Simulation summary

C<sub>4</sub>H<sub>6</sub>O<sub>2</sub>S<sub>2</sub> (space group P-1), at 6 GPa | rVV10 | volume 9 Å³/atom [measured: C4H6O2S2 (P-1) at ambient pressure: volume 10.92 Å³/atom (153 K, diffraction)]
Se<sub>4</sub>VZn<sub>2</sub> (space group I-4), +2.4% biaxial strain in the (001) plane, other dimensions held | PET-OMat-S (machine-learned potential) | energy relative to the unstrained cell 5.818 meV/atom | mean in-plane stress, positive in tension 1.473 GPa
Ba<sub>3</sub>GeO<sub>5</sub> (space group P-43m) | evGW0@r2SCAN | computed band gap 4.1 eV
DyNiSb (space group F-43m) | DFT (PBEsol) | volume 21 Å³/atom [measured: volume 20.92 Å³/atom (diffraction)]
ordered Nb<sub>0.5</sub>Ta<sub>0.5</sub>SSe (space group C2/m) | r2SCAN+D3(BJ) | formation energy -1.1 eV/atom
CaPd5AlGa (space group Cmcm) | r2SCAN meta-GGA | volume 16 Å³/atom
UAl2 (space group Fd-3m), +1% uniaxial strain along [001] | TM | magnetic moment 0.9 μB/atom
AlCo<sub>2</sub>SnZn<sub>2</sub> (space group Amm2) | MACE-MPA-0 (machine-learned potential) | volume 16 Å³/atom
Cu<sub>2</sub>O<sub>3</sub>Sr (space group Cmmm), -1.5% uniaxial strain along [001] | DFT (PBEsol) | volume 13 Å³/atom
2H-AlCuO<sub>2</sub> (space group P6<sub>3</sub>/mmc), +1.6% uniaxial strain along [11-20] | vdW-DF-C09 | electron effective mass 0.66 m_e
AlMn<sub>3</sub>Te<sub>6</sub> (space group Pm), at 3 GPa | DFT (PBEsol) | volume 24 Å³/atom
hexagonal close-packed Ru | r2SCAN meta-GGA | bulk modulus 340 GPa [measured: bulk modulus 320.8 GPa (298 K, isothermal)]